DFT results

Q: What does PBEsol give for Li₇TaO₆ [R3] (biaxial ε∥ = -2.4%, (0001) plane) (remark: without LO-TO splitting)?
A: The highest phonon wavenumber at q = 0 (without LO–TO splitting) is 764 cm^-1.

Q: What does HISS give for Ba3Sr5Pb16 [Pm] (on the lattice of Ba3Sr5Sn16)?
A: The calculated bandgap is 0.00 eV.

Q: What does r²SCAN give for CsGeF3 [P21/m]?
A: The E_form is -2.65 eV/atom.

Q: What does PET-OMAD-S (machine-learned potential) give for YSc4AlN6 [P-3m1]?
A: The average volume per atom is 11.2 Å3/atom.

Q: What does r²SCAN give for KRbTlI₃ [C2/c]?
A: The average volume per atom is 46.3 Å3/atom.

Q: What does HSE06 give for B₄Al₂PSb₅ [P3m1] (remark: doubtful: it includes the strain energy of another functional's geometry)?
A: The E_form is 0.17 eV/atom.

Task: estimate the HLE17 result for NiPt [R3̄m].
Answer: net spin moment 0.51 μ_B/atom
In the lab, Ni0.5Pt0.5 (alloy, Fm-3m) shows a saturation moment per atom of 0.22 μB (average moment per atom).

Q: What does PBEsol give for Co4NiAu [P4/mmm]?
A: The lowest zone-centre optic mode frequency (negative when imaginary) is 76.17 cm^-1.

Task: estimate the PBEsol result for NbGa [Cmcm].
Answer: intrinsic resistivity at 300 K 19.8 μΩ-cm

Q: What does MACE-MPA-0 (machine-learned potential) give for Cu2GaGe3 [P-4m2]?
A: The bulk modulus B is 66 GPa.

Q: What does PBEsol give for Ta₂W₃C₂N₃ [P3m1]?
A: The second-order elastic constant C33 is 844.9 GPa, the second-order elastic constant C44 is 230.1 GPa, the Voigt-Reuss-Hill Poisson ratio ν_VRH is 0.233, the polycrystalline longitudinal elastic wave velocity vl is 6.762 km s⁻¹, the transverse acoustic velocity vT in polycrystalline form is 3.991 km s⁻¹ and the ΘD (elastic) is 602.9 K.

Task: estimate the PBEsol result for γ-H₂CdO₂ (biaxial ε∥ = +1%, (001) plane).
Answer: total energy per atom referenced to zero strain 0.430 meV atom⁻¹ and mean in-plane stress σ∥ (positive = tensile) 0.707 GPa

Task: estimate the AM05 result for SrSiN₂ [Cmce].
Answer: calculated direct gap Eg,dir 2.738 eV
Experimentally, SrSiN2 (P21/c) has an optical gap of 4.2 eV (roughly, at an unstated temperature).

Q: What does HSE06 give for TiPdIn [Cmcm] (cell parameters taken from HfPdIn)?
A: The DOS within ~0.2 eV of EF is 0.441 states/eV per atom, the electron spin polarization in an energy window around EF is -5.28 % and the maximum spin magnetic moment on a single atom is 0.817 Bohr magnetons.

Task: estimate the HSE06 result for LaPdCuZn [R3m] (-2.4% biaxial strain in the (11-20) plane) (remark: doubtful).
Answer: total energy per atom referenced to zero strain 9.439 meV atom⁻¹

Task: estimate the r²SCAN result for MgGa₂GeN₄ [I4̄2m] (uniaxial strain ε = -1.5% along [001]).
Answer: lowest zone-centre optic mode frequency (negative when imaginary) 208.3 cm^-1

Task: estimate the HSE06 result for Ga₂Sc₂AlN₅ [R3m].
Answer: calculated direct gap Eg,dir 2.584 eV and hole effective mass mh* harmonically averaged over directions 0.686 m₀

Q: What does EAM (force field) give for AgCu₅ [P4/mmm]?
A: The second-order elastic constant C44 is 56.02 GPa, the Voigt-Reuss-Hill Poisson ratio ν_VRH is 0.380, the polycrystalline longitudinal elastic wave velocity vl is 4.035 km s⁻¹, the transverse acoustic velocity vT in polycrystalline form is 1.778 km s⁻¹ and the ΘD (elastic) is 253.9 K.

Task: estimate the WC result for CdAu2Zn [P4/mmm] (remark: doubtful: it relaxed to a cell whose proportions differ from the given one's by over 8%).
Answer: DOS within ~0.2 eV of EF 0.238 states/eV per atom and average Fermi velocity 13.77 10⁵ m/s

Task: estimate the PET-OMAD-S (machine-learned potential) result for HfVTi₂N₄ [I4/mmm] (remark: not the ground state).
Answer: E_form -1.72 eV/atom

Q: What does HSE06 give for Co₂Si₂Ge [P3̄m1]?
A: The bulk modulus B is 198 GPa.

Task: estimate the B1WC result for CuPt-ordered GaAlAs2 [R3m].
Answer: calculated bandgap 1.71 eV

Q: What does HSE06 give for RbIn₂ [Imma]?
A: The calculated bandgap is 0.00 eV.

Q: What does PET-OMAD-S (machine-learned potential) give for GaAl5Sb6 [Pmm2] (remark: without LO-TO splitting)?
A: The highest phonon wavenumber at q = 0 (without LO–TO splitting) is 335 cm^-1.